DFT results

| Crystal | Space group | Case | experimental value | Method | Remark | Computed band-gap energy [eV] |
|---|---|---|---|---|---|---|
| VNbCN | R3m | - | - | BLYP | - | 0.00 |
| Ti$_{3}$AlN | #221 | pressure: 1.5 GPa | - | DFT (PBE) | - | 0.00 |
| SrGeO$_{3}$ | #155 | - | SrGeO3 (cubic perovskite, Pm-3m): band gap = 2.7 eV | PBE+D3 | - | 1.33 |
| ZrSSe | #156 | -2.4% [11$\bar{2}$0] uniaxial strain | unstrained ZrSSe (alloy, P-3m1): band gap = 1.32 eV (optical absorption) | hybrid DFT (HSE06) | - | 0.77 |
| tetragonal Bi₂TiAlO₆ | P4/mmm | - | - | LAK | - | 0.00 |
| YSeH | P-6m2 | +2.4% uniaxial strain along [11-20] | - | DFT-LDA | - | 1.17 |
| Tl$_{3}$NbS$_{2}$Se$_{2}$ | #42 | under biaxial strain of -2.4% in the (001) plane | - | HSE06@PBE | - | 2.14 |
| SnSi4 | Cm | -1% biaxial strain in the (010) plane | - | HSE06@PBE | doubtful: the k-points may have missed a band edge, or a crossing of bands | 0.80 |
| NaY$_{2}$CuS$_{4}$ | #63 | +0.75% [001] uniaxial strain | - | PBE0 | - | 2.55 |
| ordered AlP$_{0.75}$Sb$_{0.25}$ | #8 | - | - | GW (G0W0@PBE) | - | 1.44 |
| anatase TiO2 | I41/amd | - | band gap = 3.29 eV (anatase) | AM05 | - | 2.09 |
| MoSSe | #156 | - | MoSSe (P3m1): optical gap = 1.68 eV (film, 1 layer, photoluminescence) | PBE0@PBE | - | 1.56 |
| zinc-blende GaN | #216 | pressure: 4 GPa | GaN (zincblende, F-43m) at ambient pressure: band gap = 3.3 eV (extrapolated to 0 K) | DFT (PBE) | - | 1.69 |
| WSeTe | - | 2D sheet, ε$_{biax}$ = -1.2% in plane | - | HSE06@PBE | - | 1.77 |
| Sr$_{2}$VNbO$_{6}$ | #123 | -2.25% (001) biaxial strain, out-of-plane dimension fixed | - | DFT (PBE) | - | 0.00 |
| SnSi$_{5}$ | #156 | - | - | PBE0 | - | 1.20 |
| ordered LiTa$_{0.5}$Nb$_{0.5}$O$_{3}$ | #148 | applied [11$\bar{2}$0]–[1$\bar{1}$00] shear of +3% | - | HSE06@PBE | - | 4.70 |
| Pb$_{2}$O$_{3}$ | #63 | -1% [100] uniaxial strain | - | DFT (PBEsol) | - | 0.98 |
| K5AgSe3 | P-62m | - | - | DFT-LDA | - | 0.89 |
| SnPtS2Se2 | P3m1 | - | - | PW91 | - | 0.34 |
| ordered Ta$_{1.6}$Nb$_{0.4}$B | #12 | in the unit cell of Ta$_{8}$Nb$_{2}$C$_{5}$ | - | DFT (PBE) | - | 0.00 |
| ordered Sn$_{0.5}$Ge$_{0.5}$O$_{2}$ | - | 2D sheet, uniaxial ε = +0.8% along the shortest lattice translation | - | hybrid DFT (HSE06) | - | 4.59 |
| GeSiO4 | C2221 | +2.4% shear strain between [010] and [100] | - | HSE06@PBE | - | 5.94 |
| ordered Cd$_{0.4}$Hg$_{0.4}$Zn$_{0.2}$Te | #44 | - | - | r²SCAN0 | - | 1.65 |